Computed values

Within r2SCAN meta-GGA, Hg substituting for B (site 1 of 2) in InAl3B2As6 [P1] (1 in 4) is found to have a lattice constant a of 4.005 Å, a lattice constant b of 6.839 Å, a lattice constant c of 10.47 Å, a mean distance from the doped site to its 4 nearest neighbours of 2.652 Å and a change in volume per atom of 5.983 %.
A (100)-cut slab of NbPd8 (parent-cubic {110} orientation, with a thickness of about 8 Å) was studied in DFT (PBEsol), where its lattice constant a equals 3.901 Å, its lattice constant b equals 8.239 Å, its mean distance to the nearest neighbour equals 2.678 Å and its height between the outermost atoms equals 6.785 Å.
Within r2SCAN meta-GGA, In_{Sb} in BaSbAs2 [C2/m, No. 12] (1 in every 8 substituted) is found to have a lattice constant a of 10.49 Å, a lattice constant b of 8.071 Å, a lattice constant c of 6.210 Å, a mean distance from the doped site to its 3 nearest neighbours of 2.733 Å and a change in volume per atom of -0.083 %.
Within HSE06 hybrid DFT, tetragonal rutile SnO2 is found to have a lattice constant a of 4.755 Å, a lattice constant c of 3.188 Å, a density of 6.942 g/cm³, a mean distance to the nearest neighbour of 2.059 Å and a shortest distance between two atoms of 2.059 Å. When it is measured, a = 4.74, c = 3.187 Å (powder, room-temperature XRD) and the density is 6.9 g/cm³ (tetragonal).
Within HSE06 hybrid DFT, Te_{I} in Li3ClI2 [Imm2, No. 44] (1 in every 10 substituted) is found to have a lattice constant a of 4.204 Å, a lattice constant b of 13.07 Å, a lattice constant c of 6.167 Å, a mean distance from the doped site to its 4 nearest neighbours of 2.793 Å and a change in volume per atom of -0.212 %.
Within r2SCAN meta-GGA, Ti2C [I41/amd, No. 141] is found to have a lattice constant a of 6.098 Å and a lattice constant c of 8.612 Å.
Within r2SCAN meta-GGA, Co2PtNiAl2 [P4mm, No. 99] is found to have a lattice constant a of 2.809 Å, a lattice constant c of 9.145 Å, a density of 9.795 g/cm³, a mean distance to the nearest neighbour of 2.463 Å and a shortest distance between two atoms of 2.413 Å.
SrMg6Ga2 [P4/mmm] was studied in r2SCAN meta-GGA, where its lattice constant a equals 4.573 Å and its lattice constant c equals 10.10 Å.